Calculated properties

MgBeGe2P4 (I-4) was studied in DD-RSH-CAM, where its theoretical bandgap equals 1.94 eV.

In the lab, unstrained TaCo2Al (Fm-3m) shows a saturation moment per atom of 0.375 μB. TaCo2Al (Fm-3m) (-2.25% biaxial strain in the (001) plane, other dimensions held) was studied in r²SCAN+rVV10, where its magnetization M equals 0.50 μ_B/atom.

YInSe3 (P3m1) was studied in MACE-MPA-0+D3(BJ) (machine-learned potential), where its volume equals 28.6 Å^3/atom.

TaTi3Si2Ge2 (No. 6) was studied in r²SCAN+D3(BJ), where its volume equals 15.2 Å^3/atom.

WZnAl2 (No. 119) was studied in HSE06 hybrid DFT, where its volume equals 14.6 Å^3/atom.

Within DFT-LDA, RbK3Zn2As2H2 (No. 6) (uniaxially strained by -3.6% along [001]) is found to have a theoretical bandgap of 1.58 eV.

La2Pt2Hg (Immm) was studied in MS-B86bl, where its electronic density of states near the Fermi level (within about 0.2 eV) equals 0.532 states/eV per atom.

Within DFT-LDA, TiMoN (No. 129) is found to have a volume of 11.3 Å^3/atom.

Cd5ZnS3Se3 (No. 146) was studied in MACE-MPA-0 (machine-learned potential), where its heat of formation equals -0.64 eV atom⁻¹.

SiSTe (R-3m) (-0.75% biaxial strain in the (0001) plane) was studied in r²SCAN+D3(BJ), where its electronic density of states near the Fermi level (within about 0.2 eV) equals 0.312 states/eV per atom, its energy difference ΔE with respect to the unstrained lattice equals 1.508 meV/atom and its direction-averaged in-plane stress σip (positive for tension) equals -1.357 GPa.

Within DFT (PBEsol), TbMn2B2 (No. 139) (remark: not the ground state) is found to have a heat of formation of -0.40 eV atom⁻¹.

Measurements on GaAs0.2Sb0.8 (alloy, F-43m) find a band gap of 0.68 eV (polycrystal, 300 K, optical). Within TPSS, Ga5AsSb4 (No. 119) (remark: doubtful: the gap is so narrow that the bands may be crossed or inverted) is found to have a theoretical lowest direct band-gap energy E_dir of 0.043 eV.

Within EAM (force field), Zr2AgAl3 (No. 166) is found to have a modulus of rigidity (Hill average) of 31.69 GPa, a Young's modulus (Voigt–Reuss–Hill average) of 86.97 GPa, a second-order elastic constant C11 of 158.4 GPa, a second-order elastic constant C12 of 94.41 GPa, a second-order elastic constant C13 of 89.89 GPa and a second-order elastic constant C33 of 154.2 GPa.

Within r2SCAN meta-GGA, Ga4NP2As (No. 160) is found to have a volume of 18.6 Å^3/atom.

Measurements on unstrained Ba2V3O9 (P21) find a volume of 14.70 Å³/atom (diffraction). Ba2V3O9 (No. 4) (uniaxially strained by +1.5% along [001]) was studied in HSEsol, where its volume equals 14.6 Å^3/atom.

arsenopyrite-type FeAsTe was studied in MS0, where its theoretical bandgap equals 1.08 eV.